Calculated properties

DFT-LDA predicts that RbCuTiN2 (P-4m2) has a directionally averaged hole effective mass (harmonic mean) of 1.381 m_e. r2SCAN+D3(BJ) gives Mo3ReS5Se3 (P3m1) a cell parameter a of 3.212 Å, a unit cell dimension c of 25.08 Å, a crystallographic density D_x of 6.456 g/cm^3, a mean NN distance of 2.439 Å, a shortest Re nearest-neighbour distance of 2.366 Å and a maximum first-shell Re–neighbour separation r_max of 2.547 Å. GGA-PBEsol predicts that Mn3Ni5 (Im-3m) has a mean atomic volume of 11.4 Å³ per atom. optB88-vdW gives a 2D form of tantalum diselenide a lowest optical phonon frequency at Γ (imaginary shown as negative) of 129.9 cm⁻¹. GGA-PBEsol gives ReIrCu2As6 (R-3) (at a pressure of 4 GPa) a cell parameter a of 6.108 Å, a unit cell dimension c of 15.26 Å, a crystallographic density D_x of 9.651 g/cm^3, a mean NN distance of 2.423 Å and a mean As-site bond distance (CN = 3) of 2.447 Å. r2SCAN+D4 gives wurtzite gallium(III) phosphide (+0.8% strain applied along the [11-20] axis) a mean atomic volume of 20.1 Å³ per atom. In the lab, unstrained GaP (F-43m) shows a volume of 20.24 Å³/atom (diffraction). GGA-PBEsol predicts that AgNi3In2 (P-6m2) has a N(E) within ~0.2 eV of E_F of 0.587 states/eV per atom. HSE06 hybrid DFT gives lanthanum scandate (P3m1) (remark: doubtful: the step to a band edge, which was taken from another method's bands, may not hold here) a calculated electronic band gap of 5.12 eV. In experiments on LaScO3 (Pnma), the band gap is 6.0 eV (onset of optical conductivity). r2SCAN meta-GGA gives Ti3CoSi8 (Pm-3m) (with the lattice vectors of CoNi3Si8) a N(E) within ~0.4 eV of E_F of 0.526 states/eV per atom. r2SCAN meta-GGA gives AuYO2 (P4mm) a mean Fermi speed of 2.300 10⁵ m/s. rVV10 gives ordered Ge1.5Si0.5C (P3m1) a ΔE_f of 0.34 eV atom⁻¹. DFT-LDA predicts that HfVN2 (P-6m2) has a N(E) within ~0.2 eV of E_F of 0.420 states/eV per atom and a mean Fermi speed of 3.410 10⁵ m/s.